First-principles data

crystal, space group, theory, remark, E_f [eV/atom], observed
tetragonal CaAg₆Sb₂, #123, MACE-MPA-0 (machine-learned potential), -, -0.17, -
hexagonal CrW₃C₂N₂, #187, DFT (PBEsol), -, -0.31, -
1T-MoSe₂, -, PET-OMAD-S (machine-learned potential), -, -0.50, "MoSe2 (P63/mmc): formation enthalpy -234.2 kJ/mol (powder, 298.15 K, fluorine-combustion calorimetry)"
TiZrS2Se2, C2/m, rev-vdW-DF2, -, -1.39, -
tetragonal Fe₂ZrSi₂, #139, PET-OMat-S (machine-learned potential), -, -0.66, -
tetragonal CdCoO₂, #123, rSCAN, doubtful: it includes the strain energy of another functional's geometry, -0.98, -
rhombohedral MgVF₆, #148, RPA@PBEsol, doubtful: it includes the strain energy of another functional's geometry, -3.19, -
rhombohedral Ga₂Al₅P₇, #160, DFT (PBEsol), -, -0.52, -
tetragonal Ni₃Cu₅, #99, DFT (LDA), doubtful: it includes the strain energy of another functional's geometry, 0.02, -
triclinic C₁₄H₄Se₁₂, #2, MACE-MPA-0 (machine-learned potential), doubtful: it includes the strain energy of another functional's geometry, 0.48, -
Ag2Cu2Al, Imm2, DFT (LDA), doubtful: it includes the strain energy of another functional's geometry, -0.02, -
monoclinic ordered ZnAlSi₀.₅Ge₀.₅O₄F, #5, DFT (PBEsol), -, -2.42, -
hexagonal BaFe₂Si, #194, DFT (r2SCAN), doubtful, -0.02, -
trigonal CaMgAu₂Si₂, #164, mBEEF, doubtful: it includes the strain energy of another functional's geometry, -0.53, -
Sr3TiAl2O9, P-3m1, DFT (PBEsol), -, -2.94, -
monoclinic GaHfZr₂N₄, #10, RPA@r2SCAN, doubtful: it includes the strain energy of another functional's geometry, -1.27, -
PbHgSe2, R-3m, PET-OMAD-S (machine-learned potential), -, -0.31, -
trigonal Ni₈AuInSn₂, #156, hybrid DFT (HSE06), -, -0.04, -
W2InC, P63/mmc, AM05, doubtful: it includes the strain energy of another functional's geometry, 0.18, -
Rb2LiNF6, Fm-3m, r2SCAN+rVV10, -, -1.77, -
rhombohedral V₃Cr₂, #166, SevenNet-l3i5 (machine-learned potential), -, -0.11, -
hexagonal MgVN₂, #194, DFT (PBEsol), -, -1.11, -
tetragonal CrPt₄Ni₃, #139, PET-OMat-S (machine-learned potential), -, -0.17, -
tetragonal NbAg₄, #87, r2SCAN-L, -, 0.34, -